DFT results

[revPBE+D3] NaCl-type BaSe: G_iso = 21.9 GPa, aggregate Young's modulus = 55.1 GPa, isotropic transverse contraction ratio = 0.258, elastic stiffness constant C11 = 92.6 GPa, elastic stiffness constant C12 = 10.7 GPa, elastic stiffness constant C13 = 10.7 GPa
[r2SCAN0] rock salt EuTe in Fm-3m, #225: G_iso = 24.3 GPa, aggregate Young's modulus = 59.7 GPa, isotropic transverse contraction ratio = 0.228, elastic stiffness constant C11 = 90.1 GPa, elastic stiffness constant C12 = 9.7 GPa, elastic stiffness constant C13 = 9.7 GPa [expt.: C11 93.6 GPa (single crystal, 77.6 K, ultrasonic velocities), C12 6.7 GPa (77.6 K)]
[r2SCAN0] α-ClCs: G_iso = 11.0 GPa, aggregate Young's modulus = 27.7 GPa, isotropic transverse contraction ratio = 0.254, elastic stiffness constant C11 = 38.0 GPa, elastic stiffness constant C12 = 9.1 GPa, elastic stiffness constant C13 = 9.1 GPa [expt.: shear modulus 10.03 GPa (ClCs type, 298 K, Hill average from single-crystal constants, ultrasonic pulse), Young's modulus 25 GPa (cubic, polycrystal, 293 K), Poisson's ratio 0.264 (isotropic value compiled from measured elastic data), C11 36.6 GPa (cubic, single crystal, 298 K), C12 8.8 GPa (cubic, 298 K)]
[DFT (PBEsol)] niningerite (MgS): G_iso = 54.8 GPa, aggregate Young's modulus = 133 GPa, isotropic transverse contraction ratio = 0.216, elastic stiffness constant C11 = 153 GPa, elastic stiffness constant C12 = 40.9 GPa, elastic stiffness constant C13 = 40.9 GPa
[DFT (PBE)] zinc blende ClCu in F-43m, #216: G_iso = 11.1 GPa, aggregate Young's modulus = 31.0 GPa, isotropic transverse contraction ratio = 0.394, elastic stiffness constant C11 = 57.1 GPa, elastic stiffness constant C12 = 44.6 GPa, elastic stiffness constant C13 = 44.6 GPa [expt.: shear modulus 8.9 GPa, Young's modulus 24.8 GPa, Poisson's ratio 0.396 (zincblende, Hill average from single-crystal stiffnesses, ultrasonic pulse), C11 45.4 GPa (cubic, single crystal, 298 K), C12 36.2 GPa (sphalerite, 300 K)]
[DFT-LDA] AlC3Ta4 in P6_3/mmc, #194: G_iso = 163 GPa, aggregate Young's modulus = 405 GPa, isotropic transverse contraction ratio = 0.242, elastic stiffness constant C11 = 492 GPa, elastic stiffness constant C12 = 144 GPa, elastic stiffness constant C13 = 159 GPa [expt.: shear modulus 132 GPa (β, 413 MAX phase), Young's modulus 324 GPa (β, 413 MAX phase), Poisson's ratio 0.23 (β)]
[revPBE] Na3Li(SO4)2·6H2O in R3c, #161: G_iso = 11.8 GPa, aggregate Young's modulus = 30.1 GPa, isotropic transverse contraction ratio = 0.275, elastic stiffness constant C11 = 39.2 GPa, elastic stiffness constant C12 = 16.3 GPa, elastic stiffness constant C13 = 12.1 GPa
[vdW-DF3-opt2] Bi12TiO20 in I23: G_iso = 33.0 GPa, aggregate Young's modulus = 83.6 GPa, isotropic transverse contraction ratio = 0.267, elastic stiffness constant C11 = 124 GPa, elastic stiffness constant C12 = 27.6 GPa, elastic stiffness constant C13 = 27.6 GPa [expt.: C11 112 GPa (295 K, piezoelectric resonance), C12 28 GPa (295 K)]
[revTPSS] rock-salt SrSe in Fm-3m: G_iso = 28.6 GPa, aggregate Young's modulus = 70.1 GPa, isotropic transverse contraction ratio = 0.227, elastic stiffness constant C11 = 101 GPa, elastic stiffness constant C12 = 13.7 GPa, elastic stiffness constant C13 = 13.7 GPa
[HSE06+D3] CoP3 skutterudite: G_iso = 142 GPa, aggregate Young's modulus = 335 GPa, isotropic transverse contraction ratio = 0.182, elastic stiffness constant C11 = 378 GPa, elastic stiffness constant C12 = 74.4 GPa, elastic stiffness constant C13 = 74.4 GPa
[HSEsol] GeO4Zr in I4_1/a, #88: G_iso = 105 GPa, aggregate Young's modulus = 275 GPa, isotropic transverse contraction ratio = 0.313, elastic stiffness constant C11 = 449 GPa, elastic stiffness constant C12 = 192 GPa, elastic stiffness constant C13 = 151 GPa
[revPBE+D3] CoF2 in P4_2/mnm, #136 (remark: D3 may have made this false): G_iso = 28.6 GPa, aggregate Young's modulus = 78.2 GPa, isotropic transverse contraction ratio = 0.369, elastic stiffness constant C11 = 109 GPa, elastic stiffness constant C12 = 96.6 GPa, elastic stiffness constant C13 = 79.7 GPa [expt.: shear modulus 37.71 GPa (rutile, 298 K, Hill average from single-crystal elastic constants, ultrasonic pulse), Poisson's ratio 0.347 (rutile, 298 K, Hill average from single-crystal elastic constants, ultrasonic pulse)]